Cs2Ag2TiS4 (P42/mcm): calculated and measured properties

Band gap
- calculated, MS2: 1.70 eV
- calculated, r2SCAN0, on the r2SCAN+rVV10 structure: 3.23 eV
- calculated, DD-RSH-CAM with spin-orbit coupling, on the r2SCAN+rVV10 structure: 3.26 eV
- calculated, PBEsol: 1.45 eV
- calculated, PBEsol with ACBN0's U's, on the r2SCAN+rVV10 structure: 2.00 eV
- calculated, PBE: 1.61 eV
- calculated, HSE06, on the r2SCAN+rVV10 structure: 2.39 eV
- calculated, PBE0: 3.16 eV
- calculated, optB86b-vdW: 1.52 eV
- calculated, BEEF-vdW: 1.76 eV
- calculated, DD-r2SCANH with spin-orbit coupling: 3.10 eV
- calculated, r2SCAN with its own U and V, on the r2SCAN+rVV10 structure: 1.94 eV
- calculated, HSE06: 2.38 eV
- calculated, r2SCAN: 1.81 eV
- experiment: 2.44 eV (optical absorption)

Lattice constant a
- calculated, r2SCAN+D4: 6.026 Å
- calculated, LDA: 5.835 Å
- calculated, PBEsol: 5.933 Å
- calculated, PBE+D3: 5.978 Å
- calculated, r2SCAN+rVV10: 6.005 Å
- calculated, optB86b-vdW: 5.993 Å
- calculated, revPBE+D3: 5.97 Å
- calculated, PBE: 6.096 Å
- calculated, rev-vdW-DF2: 6.004 Å
- calculated, revPBE: 6.212 Å
- calculated, r2SCAN: 6.058 Å
- calculated, PBE0: 6.095 Å
- calculated, r2SCANh: 6.069 Å
- calculated, HSE06: 6.098 Å
- experiment: 6.024 Å (153 K, X-ray diffraction)
- experiment: 6.024 Å (153 K, diffraction)

Lattice constant c
- calculated, AM05: 13.82 Å
- calculated, LDA: 13.34 Å
- calculated, PBE+D3: 13.63 Å
- calculated, PBE: 13.98 Å
- calculated, HSE06: 13.87 Å
- calculated, HSEsol: 13.62 Å
- calculated, PBEsol: 13.6 Å
- calculated, r2SCAN-L: 13.73 Å
- calculated, r2SCAN: 13.8 Å
- calculated, BEEF-vdW: 14.07 Å
- calculated, B3LYP: 14.19 Å
- calculated, vdW-DF3-opt2: 13.57 Å
- calculated, BLYP: 14.39 Å
- calculated, PBE0: 13.85 Å
- experiment: 13.566 Å (153 K, diffraction)

Volume
- calculated, HSE06: 28.65 Å³/atom
- calculated, PET-MAD-S 1.6 (machine-learned potential): 27.98 Å³/atom
- calculated, vdW-DF2: 30.74 Å³/atom
- calculated, vdW-DF3-opt2: 26.99 Å³/atom
- calculated, PBE0: 28.58 Å³/atom
- calculated, r2SCAN: 28.13 Å³/atom
- calculated, revTPSS: 27.75 Å³/atom
- calculated, MS2: 27.88 Å³/atom
- calculated, optB88-vdW: 27.68 Å³/atom
- calculated, r2SCAN+D4: 27.65 Å³/atom
- calculated, PBE: 28.87 Å³/atom
- calculated, LDA: 25.24 Å³/atom
- calculated, optB86b-vdW: 27.13 Å³/atom
- calculated, revPBE+D3: 27.04 Å³/atom
- experiment: 27.35 Å³/atom (153 K, diffraction)